| Formula | Symmetry | System | Functional | Remark | Result | expt. |
|---|---|---|---|---|---|---|
| MgPbCdSnTe4 | P2/m | - | LDA | - | ΔHf -0.40 eV/atom | - |
| cubic BAs | - | - | r2SCAN | - | length of lattice vector a 4.787 Å; mass density 5.192 g/cm^3; avg. NN distance rNN 2.073 Å; shortest As nearest-neighbour distance 2.073 Å; longest As bond length in the first coordination shell 2.073 Å | a = 4.777 Å (cubic, 298 K), density = 5.22 g/cm³ |
| CaZrO₃ | R3̄c, rhombohedral | - | M05-2X | - | computed Eg^dir 8.908 eV | - |
| ordered RbMg₀.₅Hg₀.₅F₃ | Fm3̄m, cubic | - | PBEsol | doubtful | directional harmonic mean hole mass ⟨1/mh*⟩⁻¹ 3.995 m0 | - |
| Li₂TlGaTe₄ | I4̄, tetragonal | +1% uniaxial strain along [001] | HSE06 | - | computed E_gap 1.69 eV | - |
| AlB2-type HfB₂ | P6/mmm, hexagonal | - | rev-vdW-DF2 | - | ΔHf -1.08 eV/atom | formation enthalpy = -323.3 kJ/mol (298 K, Langmuir evaporation near 2600 K) |
| ordered Mo₀.₅W₀.₅Se₀.₇₅S₁.₂₅ | Cm, monoclinic | - | PET-OMAD-S+D3(BJ) (machine-learned potential) | - | cell volume per atom 17.3 Å^3/atom | - |
| ordered AlAs₀.₅P₀.₅ | R3m, rhombohedral | - | LDA | - | cell volume per atom 21.3 Å^3/atom | - |
| Al₃PN₂ | P3m1, trigonal | - | PBEsol | - | lowest zone-center optical phonon frequency (negative if imaginary) 114.1 cm-1 | - |
| La₃As₂Se | Immm, orthorhombic | - | HSE06 | - | ΔHf -2.01 eV/atom | - |
| Sn₂CuIn | P4/mmm, tetragonal | - | PBEsol | - | resistivity–mean free path product in the basal plane 7.979 10⁻¹⁶ Ω m²; out-of-plane (c-axis) ρλ product 7.949 10⁻¹⁶ Ω m²; Poisson's ratio (Hill) 0.449 | - |
| cubic antiperovskite Sr3SiO | Pm-3m | - | LDA | - | incompressibility 58 GPa | - |
| Y5ScSe3S3 | Cm | - | PBEsol | - | ΔHf -1.99 eV/atom | - |
| NaInH₄ | Cmcm, orthorhombic | - | r2SCAN+D3(BJ) | - | cell volume per atom 14.4 Å^3/atom | - |
| FeSi-type RuSi | P213 | +1.5% uniaxial strain along [001] | HSE06 | - | cell volume per atom 12.9 Å^3/atom | - |
| BaNbP₂O₈ | C2/m, monoclinic | +1.5% uniaxial strain along [100] | r2SCAN | - | ΔE vs. the undeformed cell 0.535 meV per atom; applied uniaxial stress (σ > 0 for tension) 0.843 GPa | - |
| ZrIrGe | P6̄m2, hexagonal | - | HSE06 | - | lowest zone-center optical phonon frequency (negative if imaginary) 121.0 cm-1 | - |
| ordered ZrPtGe₀.₅Si₀.₅ | R3m, rhombohedral | - | PET-OMat-S (machine-learned potential) | without LO-TO splitting | maximum zone-center phonon frequency (no LO-TO splitting) 280 cm-1 | - |
| MgZn₂O₃ | Immm, orthorhombic | - | TM | doubtful: it includes the strain energy of another functional's geometry | ΔHf -1.89 eV/atom | - |
| MgCuSi | P4/nmm, tetragonal | - | PBEsol | - | incompressibility 89 GPa | - |
| Ta8AlGaGe2 | P422 | -2.4% biaxial strain in the (001) plane | AM05 | - | DOS within ~0.4 eV of EF 0.565 states/eV per atom | - |
| ordered GeS₀.₄Se₀.₂Te₀.₄ | C2/m, monoclinic | - | r2SCAN | - | average distance from the Ge site to its 6 nearest neighbors 2.848 Å | - |
| Ba2SrSO6 | Fm-3m | at 4.5 GPa | r2SCAN | - | lowest zone-center optical phonon frequency (negative if imaginary) 123.7 cm-1; relative permittivity εr (electronic contribution, averaged over directions) 3.866; orientationally averaged refractive index in the long-wavelength limit 1.966; signed birefringence (nε − nω) 0.000 | - |
| Zr₅Ta | P6̄2m, hexagonal | - | HISS | doubtful: differences from other cells or methods may come from unequal k-meshes, smearings or other settings | DOS within ~0.2 eV of EF 0.887 states/eV per atom | - |